Calculated properties

[r2SCAN] As₄Cu₄HSi₄Zr₄ [P4mm, No. 99], spin-unpolarized: density = 6.54 g/cm³, cohesive energy = 4.73 eV/atom, states at Fermi level = 0.357 per eV per atom
[r2SCAN] 12R-Ba₄CeMn₃O₁₂: formation energy = -2.84 eV per atom
[r2SCAN] B₂Ir₅Sc₂Ti(311) slab [P4/mbm, No. 127]: surface energy = 2.32 J/m²
[r²SCAN+rVV10] HTi₃₆ [P3̄m1, No. 164], spin-unpolarized: volume = 16.7 Å³ per atom
[HSE06] CuIn3Se5 [P1]: calculated least direct gap = 1.19 eV
[HSEsol] AgGaTeS [Cc]: volume = 25.0 Å³ per atom
[r²SCAN+rVV10] CrPb₃₁Se₃₂ [Fmm2, No. 42] (remark: the magnetic order is undecided): largest atomic moment = 3.63 μB, magnetisation = 0.03 T, lead of parallel spins over the best other order = 0.0 meV per magnetic atom
[r2SCAN] Sc2MgGa2 [P4/mbm]: bulk modulus = 76 GPa
[BEEF-vdW, on RPBE's structures] Nd2CuSn6 [Cmmm], (131) surface: adsorption energy of OH by BEEF-vdW = -1.37 eV, adsorption energy of OOH by BEEF-vdW = 2.03 eV, adsorption energy of OH less that of OOH by BEEF-vdW = -3.40 eV
[r²SCAN+rVV10] Cu₃TbTe₃ [R3̄, No. 148]: shear modulus = 13 GPa, Young's modulus = 35 GPa
[r²SCAN+rVV10] PdSe₃Sn(100) slab [C2/m, No. 12]: surface energy = 0.18 J/m²
[r2SCAN] Ti3SbH [Pm-3m], (111) surface: work function = 3.98 eV
[r2SCAN] Ga₃IrMg₂(100) slab [Cmcm, No. 63]: surface energy = 0.85 J/m²
[r²SCAN+rVV10, against HSE06's band edges] Mg2TeSe [R3m], Si on Se's site: defect's donor level, below the conduction-band bottom = 1.79 eV, defect's acceptor level, above the valence-band top = 1.18 eV, defect's deepest level, from the nearer band edge = 1.18 eV, peak of the defect's emission = 0.06 eV, defect's classical barrier to capture = 0.00 eV
[HSE06] SmSI-type ClHfN: calculated least direct gap = 3.63 eV; vs experiment: smallest direct gap 4.0 eV (powder, optical spectroscopy)
[r2SCAN] CaAu6 [C2/c], (44-1) surface: surface energy = 0.92 J/m²
[the study of adsorption in HSE06 (starting from r²SCAN's structures)] AsNb₂Ni(100) slab [P2₁/m, No. 11]: adsorption energy of H by HSE06 = -0.87 eV
[r2SCAN] Ge₂LaMn₂ [I4/mmm, No. 139]: density = 6.63 g/cm³, energy above competing phases = -131 meV/atom, states at Fermi level = 0.42 per eV per atom
[r²SCAN, against HSE06's band edges] SnTa2O6 [C2/c], interstitial H: defect's donor level, below the conduction-band bottom = 0.71 eV, defect's acceptor level, above the valence-band top = 2.32 eV, defect's deepest level, from the nearer band edge = 0.71 eV, formation energy of interstitial H⁺ at the valence-band top, from H2 gas = -0.35 eV
[r2SCAN] Ca₂O₄Sn [Pbam, No. 55]: volume = 13.0 Å³ per atom; vs experiment: volume 13.02 Å³/atom (diffraction)
[r2SCAN] ordered Zr₀.₇₅Ti₀.₂₅N [R3̄m, No. 166], interstitial He: binding energy of one added He atom = -3.90 eV, volume that one added He atom takes up = 7.6 Å³, change of the cell's net moment with one He atom added = 0.00 μB
[r²SCAN+rVV10] CdCsP [P4/nmm, No. 129]: calculated band gap = 0.63 eV
[HSE06] ZnAl2O4 spinel [Fd-3m]: calculated least direct gap = 5.99 eV
[r2SCAN] Al₇Sr₈ [P2₁3, No. 198]: bulk modulus = 29 GPa